First-principles data

half-Heusler NbIrGe (F-43m), -3% uniaxial strain along [111] | PET-OMat-S (machine-learned potential) | volume: 18.1 Å³/atom; vs experimental value: unstrained NbIrGe (Pnma): volume = 15.52 Å³/atom (diffraction)